- 3R-GaSe, sheet, 2-layer: r²SCAN+D3(BJ) electron affinity (EA) 3.66 eV [lab value: GaSe (phase not stated): electron affinity 3.35 eV]
- H-phase Ti2AlC, Zn_Al, x_Zn = 12.5%: LDA N(E) within ~0.4 eV of EF 0.442 states/eV per atom
- YSc2N3 (I4/mmm), O substituting for N (next to 5 Sc and 1 Y), 1 in 15: PBEsol substitution energy -3.18 eV
- In4AlSb5 (#8): r²SCAN hole effective mass (harmonic mean over directions) 0.066 m₀
- ZrSe3 (P21/m): r²SCAN+D3(BJ) unit-cell parameter a 5.426 angstrom, unit-cell parameter b 3.759 angstrom, length of lattice vector c 9.474 angstrom, ρ 5.688 g/cm^3, nearest-neighbor distance averaged over all atoms 2.540 angstrom, conventional-cell β 97.45 degrees [lab value: a = 5.411, b = 3.749, c = 9.44 Å (on the paper's own axes)]
- β-PbO2 (#136), F_O, 1 of 16 replaced: PBE unit-cell parameter a 5.091 angstrom, length of lattice vector c 3.472 angstrom, average distance from the impurity site to the 3 nearest atoms 2.375 angstrom, lattice volume change on a per-atom basis 1.768 %
- NaCoF4 (#65): PBEsol+U (remark: without LO-TO splitting) highest phonon wavenumber at q = 0 (without LO–TO splitting) 584 1/cm
- MgCdZn4O6 (#10): PBEsol unit-cell parameter a 5.352 angstrom, unit-cell parameter b 3.069 angstrom, length of lattice vector c 7.508 angstrom
- Ti2N2ClBr (R3m), sheet, 1 layer: LDA ΔEf -2.00 eV per atom
- portlandite CaH2O2, sheet, 1 layer thick: HSE06@PBE electron affinity (EA) 0.99 eV
- TaGe2, (0001) film, approx. thickness 9 Å, V instead of the outermost Ta: PBEsol (remark: doubtful: the average over energy may be far from the value at the Fermi level itself, and can even change the other way) N(E) within ~0.2 eV of EF 0.684 states/eV per atom
- InAlS3 (Cm): MACE-MPA-0+D3(BJ) (machine-learned potential) atomic volume 20.2 Å^3/atom